Ba2InSbO6 (Fm-3m), Hg substituting for In, 1 in 4; GAM; largest atomic spin magnetic moment: 0.076 Bohr magnetons
Cs2NaTiCl6 (Fm-3m), (110) surface, 7.3 Å film; r²SCAN; largest atomic spin magnetic moment: 0.855 Bohr magnetons
CsHoSe₂ (R3̄m, no. 166); PBEsol (remark: doubtful: the cells may be in different spin or electronic states, so their differences needn't come from the stated change); largest atomic spin magnetic moment: 3.788 Bohr magnetons
cubic perovskite KO₃U; HLE16; largest atomic spin magnetic moment: 1.386 Bohr magnetons [measured: ordered moment = 0.2 μB (for U, low-temperature neutron powder diffraction)]